Simulation summary

At the LDA level, β-lutetium pyrosilicate shows a V/N of 12.3 Å³ per atom. Experiment gives it a volume of 12.51 Å³/atom (293 K, diffraction).

At the CHGNet 0.3.0+D3(BJ) (machine-learned potential) level, SrBi2O4 (R-3m) (+1.5% uniaxial strain along [11-20]) shows a V/N of 18.5 Å³ per atom.

According to r2SCAN, CoNiGa2Ge2 (#115) has a V/N of 14.2 Å³ per atom.

According to PET-OMat-S+D3(BJ) (machine-learned potential), CsKZnSiTe4 (#23) has a V/N of 33.3 Å³ per atom.

According to r2SCAN, α-cristobalite GeO2 (P41212) has a V/N of 14.7 Å³ per atom. Experimentally, GeO2 (P42/mnm) has a volume of 9.21 Å³/atom (diffraction).

At the BEEF-vdW level, NiSc (#63) shows a V/N of 16.7 Å³ per atom. Experiment gives NiSc (Pm-3m) a volume of 15.94 Å³/atom (diffraction).

According to PET-MAD-S 1.6 (machine-learned potential), SnGe5S2Te4 (Cm) (+2% uniaxial strain along [100]) has a V/N of 27.4 Å³ per atom.

At the r²SCAN+SOC level, Ti2NbIr (#131) shows a V/N of 16.1 Å³ per atom.

According to optB88-vdW, CdCu2O3 (Pmmn) has a V/N of 12.0 Å³ per atom.

At the PBEsol level, SrMgAsBr (#129) shows a V/N of 26.2 Å³ per atom.

At the PET-OMAD-S (machine-learned potential) level, Mg2HfTiN4 (P2/m) (+1% uniaxial strain along [001]) shows a V/N of 10.5 Å³ per atom.

According to rigid-ion Morse (force field), rutile-type zirconium dioxide (#136) (under an applied pressure of 8 GPa) has a V/N of 12.4 Å³ per atom. As measured, ZrO2 (P21/c) at ambient pressure has a volume of 11.72 Å³/atom (diffraction).